Computed values

ordered In₀.₅Ga₀.₅P₀.₅As₀.₅ (R3m, rhombohedral) | PBE (remark: doubtful: so small a gap may close between the k-points) | computed bandgap energy: 0.08 eV
wurtzite GaP (P63mc) | HSE06+D3(BJ) | computed bandgap energy: 2.24 eV; vs experiment: GaP (P63mc): band gap 2.19 eV (nanostructure, film, 10 K, photoluminescence excitation)
GaAlO3 (Cm), +0.75% biaxial strain in the (001) plane | PBEsol+D3(BJ) | computed bandgap energy: 2.97 eV; vs experiment: GaAlO3 (alloy, R-3c): band gap 6.45 eV (film, XPS energy-loss onset)
ordered SnZr₀.₅Ti₀.₅O₃ (Amm2, orthorhombic) | PBEsol | computed bandgap energy: 1.38 eV
ZrSnS4, sheet | HSE06 | computed bandgap energy: 1.17 eV
MoO₃S₆W₂ (Cmmm, orthorhombic) | r²SCAN | computed bandgap energy: 0.00 eV
ScGaN2 (R-3m) | HSEsol+SOC | computed bandgap energy: 2.58 eV
BN₂Sb (P3̄m1, trigonal), uniaxial [0001] strain of +1.5% | HSE06@PBE | computed bandgap energy: 2.37 eV
ordered InSe₀.₇₅S₀.₂₅ (P3m1, trigonal) | PBE+D3(BJ) | computed bandgap energy: 0.37 eV
ordered In₀.₅Al₀.₅BN₂ (P3m1, trigonal) | HSE06@PBE | computed bandgap energy: 1.80 eV
zinc-blende GeC (F-43m), +2% biaxial strain in the (001) plane | GW (G₀W₀@PBE) | computed bandgap energy: 1.92 eV
WMo2VS8 (P3m1), +1% uniaxial strain along [11-20] | PBE+D3(BJ) | computed bandgap energy: 0.00 eV